Calculated properties

Within DFT-HSE06, antimony oxychloride (space group P2₁/m, monoclinic) is found to have a calculated band gap of 3.21 eV. SrHCl (space group P4/nmm) was studied in DFT-HSE06, where its calculated band gap equals 5.11 eV. Au₂NaCsTe₂ (space group Ibam, orthorhombic) was studied in DFT-r2SCAN, where its electronic permittivity equals 5.77, its lowest optical vibration at Γ equals 22 cm⁻¹ and its highest vibration at Γ, with the longitudinal shift equals 207 cm⁻¹. PbSb2O6-type calcium metaantimonate (space group P-31m, trigonal) was studied in DFT-r2SCAN, where its hole mass in the heaviest direction equals 8.62 mₑ, its holes' distance to the next band at their edge equals 0.50 eV, its least vertical distance from the electrons' band to the next, near its edge equals 2.92 eV and its holes' least distance to the next band, among the states near their edge equals 0.13 eV. Al₇Hf₆ (space group R-3m, rhombohedral) was studied in PBEsol, Reuss's bound at 300 K, where its Reuss bulk modulus at 300 K by PBEsol equals 118.9 GPa. Cd₃PI₃ (space group Pmm2, orthorhombic) was studied in r²SCAN+rVV10, where its change of the mean refractive index with pressure equals 32.70 10⁻³ per GPa, its largest stress-optic coefficient equals 68.4 per TPa, its largest acousto-optic figure of merit for longitudinal sound equals 94.32 10⁻¹⁵ s³/kg and its largest Brillouin figure n⁷p²/ρv equals 1126.7 10⁻⁹ m² s/kg. NaLiBeF4 (space group R-3) was studied in DFT-r2SCAN, where its formation energy equals -3.27 eV per atom. Within r²SCAN+rVV10, MnSbO₄ (space group Cmmm, orthorhombic) is found to have a hole mass in the heaviest direction of 7.85 mₑ, a holes' distance to the next band at their edge of 1.18 eV, an electrons' least distance to the next band, among the states near their edge of 0.83 eV and a holes' least distance to the next band, among the states near their edge of 0.96 eV. Within DFT-r2SCAN, NaCl-type thorium monophosphide is found to have a formation energy of -1.74 eV per atom. Experiment gives it a formation enthalpy of -83.2 kcal/mol, or -1.8 eV/atom (single crystal, 298 K). Within DFT-PBE, Rh6BiSbAs3 (space group P-6m2) is found to have a density of 10.58 g/cm³, an energy above competing phases of 47 meV/atom, a cohesive energy of 4.79 eV/atom and a states at Fermi level of 0.44 per eV per atom. Within r²SCAN+rVV10, P₂O₃S₂ (space group C2, monoclinic) is found to have a magnetic moment of 0.00 μB per atom. Within DFT-r2SCAN, Cr₂GaKO₈ (space group C2/m, monoclinic) is found to have a magnetic moment of 0.00 μB per atom. CsKNb2O6 (space group I4mm) (no spin) was studied in DFT-r2SCAN, where its volume equals 16.9 Å³ per atom. Within DFT-HSE06, stannous sulfate (space group Pnma, orthorhombic) is found to have a calculated band gap of 5.60 eV. RbNaTe (space group P63/mmc) was studied in HSE06+D3, where its formation energy equals -1.14 eV per atom. ZnNa₄PCl₃ (space group P6₃/mmc, hexagonal) was studied in r²SCAN+rVV10, where its calculated Kane energy of the transition across the least direct gap equals 5.01 eV. Within r²SCAN+rVV10, vysotskite (palladium sulfide) is found to have a formation energy of -0.47 eV per atom. Experimentally, it has a formation enthalpy of -75 kJ/mol. Al₂ZnNb (space group P4/mmm, tetragonal) was studied in r²SCAN with the coupling to phonons, where its Sommerfeld coefficient γ in r2SCAN equals 4.75 mJ/(mol K²). ReW₃B₄ (space group Imm2, orthorhombic) was studied in DFT-r2SCAN, where its magnetic moment equals 0.00 μB per atom. SnRh₂ (space group Pnma, orthorhombic) was studied in DFT-r2SCAN, where its spin polarisation of the current, negative for the minority spin equals 15 %, its lowest plasma frequency of any direction equals 2.55 eV, its highest plasma frequency of any direction equals 3.33 eV, its resistivity times mean free path equals 21.3 10⁻¹⁶ Ω m², its resistivity times mean free path, along the best axis equals 18.2 10⁻¹⁶ Ω m² and its resistivity times mean free path, along the worst axis equals 25.4 10⁻¹⁶ Ω m². Within DFT-PBEsol, GaIr₂Ge₃ (space group P-4m2, tetragonal) is found to have a logarithmic mean energy of the phonons that couple of 6.7 meV, a London penetration depth without defects of 58 nm, a coherence length without defects of 26 nm, a spread of the superconducting gap over the Fermi surface of 21 % and a product of λ and the phonons' mean square energy of 209 meV². Within DFT-HSE06, VCuO₃ (space group Fmmm, orthorhombic) is found to have a calculated least direct gap of 2.36 eV. Al₂CaSe₄ (space group Cccm, orthorhombic) was studied in G0W0 with the Wannier-Mott model (from r²SCAN) (remark: estimated for the indirect exciton, with the direct one at 4.49 eV, and with the binding by the Wannier-Mott model), where its calculated optical gap by G0W0 and the Bethe-Salpeter equation equals 4.40 eV. Within DFT-r2SCAN, HgSiO₂ (space group Fd-3m, cubic) is found to have an electronic permittivity of 5.37, a lowest optical vibration of 71 cm⁻¹, a highest vibration at Γ, with the longitudinal shift of 1087 cm⁻¹ and a width of negative permittivity between 770 and 1250 cm⁻¹ of 71 cm⁻¹. Within DFT-HSE06, bismuth niobate (space group C2/c, monoclinic) is found to have a calculated least direct gap of 3.76 eV. In experiments on BiNbO4 (P-1), the band gap is 3.36 eV (powder, diffuse reflectance). Al₅Lu₃C₆ (space group P31m, trigonal) was studied in r²SCAN+rVV10, where its density equals 6.79 g/cm³ and its cohesive energy equals 6.09 eV/atom. Within r²SCAN+rVV10, from the optical spectrum, IrY₅Te₄ (space group R-3m, rhombohedral) is found to have a plasma energy of the free electrons of 2.92 eV. Within r²SCAN+rVV10, SnZnLi₂Se₄ (space group Pc, monoclinic) is found to have a magnetic moment of 0.00 μB per atom. Within DFT-r2SCAN, TcAgCa₂O₆ (space group P2₁/c, monoclinic) is found to have a formation energy of -2.04 eV per atom. MgRb₂SiSe₄ (space group Fddd, orthorhombic) was studied in r²SCAN+rVV10, where its formation energy equals -1.19 eV per atom. Within G0W0 with the Bethe-Salpeter equation (from r²SCAN), AgBa₂O₂Cl (space group R-3m, rhombohedral) is found to have a calculated optical gap by G0W0 and the Bethe-Salpeter equation of 3.43 eV, an energy of the lowest direct exciton by G0W0 and the Bethe-Salpeter equation of 3.43 eV and a binding energy of the lowest singlet exciton on G0W0's levels of 1.00 eV. Within r²SCAN+rVV10, Ba₃B₂C₄N₄ (space group C2/m, monoclinic) is found to have a lowest optical vibration of 51 cm⁻¹, a highest vibration at Γ, with the longitudinal shift of 1992 cm⁻¹, a total width of the hyperbolic ranges of 285 cm⁻¹ and a lowest polar vibration of 75 cm⁻¹.